Calculated properties

* Ta3Pd3Te14 (P21/m), neutral Te vacancy: r2SCAN+rVV10 change in net magnetic moment per vacancy 0.00 μ_B
* alpha-B2O3 (P3121): DFT (r2SCAN) volume per atom 9.2 Å^3/atom; vs observed: volume = 9.05 Å³/atom (diffraction)
* InGaO3 (Ibca): DFT (r2SCAN) volume per atom 11.5 Å^3/atom; vs observed: InGaO3 (P63/mmc): volume = 11.42 Å³/atom (diffraction)
* BaW31 (Fm-3m): DFT-PBEsol calculated energy band gap 0.00 eV
* TiMnGe (P-62m), (10-11) surface: DFT (r2SCAN) surface energy σ 1.91 J/m²
* Hf8C3N2(20-1) surface (C2/m): DFT (r2SCAN) surface energy σ 1.93 J/m²
* Co3Be5 (Cmmm): DFT (r2SCAN) K_0 193 GPa
* wolframite-type zinc tungstate: DFT (r2SCAN) volume per atom 11.0 Å^3/atom; vs observed: volume = 11.07 Å³/atom (293 K, diffraction)
* AsIO5 (Cc): DFT (r2SCAN) calculated E_g^dir 3.10 eV
* Ca2MnPd7P3 (I-4m2): DFT (r2SCAN) volume per atom 16.8 Å^3/atom
* LiTbS2(0001) surface (R-3m): r2SCAN+rVV10 (remark: 4f levels left out) electron affinity at the semilocal level 2.65 eV, ionisation energy I at the semilocal level 4.80 eV
* Sr3CoN3 (P63/m): DFT (r2SCAN) (remark: the magnetic order is undecided) maximum local magnetic moment 2.21 μ_B, saturation magnetic polarisation J_s 0.00 T
* Zr4TiN5 (C2/m), (31-2) surface: DFT (r2SCAN) surface energy σ 1.53 J/m²
* TlCaHfF7 (Cmcm): DFT (r2SCAN) volume per atom 16.2 Å^3/atom
* rhombohedral bismuth ferrite (R3c): r2SCAN+U ΔH_f -1.53 eV/atom
* calcium metagermanate perovskite (Pnma), H_{i} center: a hydrogen-like model (on r2SCAN's band mass) (remark: a hydrogen-like estimate) donor ionisation energy (E_C − E_D) 0.02 eV, distance of the deepest charge transition level from the closer band edge 0.02 eV